First-principles data

Crystal	Symmetry	System	Method	Remark	Result	measured
In3Ga3SSe5	Cm	-	rVV10	-	bulk modulus 28 GPa	-
ordered In0.25Al0.75P	Cm	-	DFT-r2SCAN	-	volume 22 Å³ per atom	-
CaSnSe2	R-3m	-	DFT (LDA)	-	formation energy -1.3 eV per atom	-
RhCuAl6	P4/mmm	-	MACE-MPA-0 (machine-learned potential)	-	elastic constant C44 32.59 GPa; Poisson's ratio (Hill average) 0.363; longitudinal speed of sound in a polycrystal 5.913 km/s; transverse speed of sound in a polycrystal 2.744 km/s; elastic Debye temperature 376.9 K	-
rutile tin dioxide	-	-2.4% biaxial strain in the (100) plane	DFT-HSE06	-	lowest optical phonon at the zone centre (negative if imaginary) 127.1 cm⁻¹	-
V2WB6	R-3m	-	AM05	-	density of states within about 0.2 eV of the Fermi level 0.451 states/eV per atom	-
Ga4Al2N4SbP	Cm	-	HISS+SOC	doubtful: the cell and its end members may not have kept one structure	energy of mixing from Ga2AlN2P and Ga2AlN2Sb in the Imm2 structure 36.03 meV/atom	-
Pt5Ga	P-1	-	r²SCAN+SOC	-	density of states within about 0.4 eV of the Fermi level 0.814 states/eV per atom	-
MnGeF6	P-1	-	vdW-DF2	-	net magnetic moment 0.0 μB per atom	-
ordered In0.75Ga0.25P0.75As0.25	Cm	-	DFT-PBEsol	-	computed smallest direct gap 0.307 eV	-
silver	Fm-3m	+0.8% uniaxial strain along [111]	DFT-PBEsol	-	volume 17 Å³ per atom	unstrained Ag (Fm-3m): volume = 16.87 Å³/atom (diffraction)
SiSSe	Ima2	-	PBEsol+D3	doubtful: it relaxed to a cell whose proportions differ from the given one's by over 8%; without LO-TO splitting	highest zone-center phonon frequency 576 cm⁻¹	-
TaCoNi	Imma	-	DFT-HSE06	-	volume 12 Å³ per atom	-
Sn3SiO8	R-3	-	DFT-r2SCAN	-	formation energy -1.9 eV per atom	-
ThOsH6	R-3m	+2% biaxial strain in the (10-10) plane	r²SCAN+rVV10	-	volume 9 Å³ per atom	-
BaMnCoP2	I-4m2	-	PET-OMat-S (machine-learned potential)	-	volume 18 Å³ per atom	-
TaWV2S8	Pmm2	-	TM	-	density of states within about 0.4 eV of the Fermi level 0.432 states/eV per atom; spin polarisation near the Fermi level -7.85 %; largest spin moment on one atom 1.072 μB	-
Sc2InAlN4	R3m	-	DFT-r2SCAN	-	volume 11 Å³ per atom	-
ordered Mg0.25Hg0.75S0.5Te0.5	R3m	+2% biaxial strain in the (0001) plane, other dimensions held	DFT-r2SCAN	without LO-TO splitting	highest zone-center phonon frequency 262 cm⁻¹	-
LaPd	Cmcm	-	DFT-PBEsol	-	volume 25 Å³ per atom	-
ScGeS	P4/nmm	on the lattice of YGeS	LDA (VWN)	-	density of states within about 0.2 eV of the Fermi level 0.388 states/eV per atom	-
CdAl2SeTe3	P1	+3% uniaxial strain along [010]	DFT-r2SCAN	-	lattice constant a 6.103 Å; lattice constant b 6.363 Å; lattice constant c 7.167 Å; density 4.703 g/cm³; mean distance to the nearest neighbour 2.552 Å; shortest distance from Te to its first shell of neighbours 2.631 Å	-
ordered PbSnS0.5Se1.5	Pmm2	-1.5% uniaxial strain along [010]	DFT-PBEsol	without LO-TO splitting	highest zone-center phonon frequency 177 cm⁻¹	-
TiTaCo2Si2	Amm2	-3.6% biaxial strain in the (010) plane	DFT-HSE06	-	density of states within about 0.2 eV of the Fermi level 0.501 states/eV per atom; energy relative to the unstrained cell 21.22 meV/atom; mean in-plane stress, positive in tension -6.193 GPa	-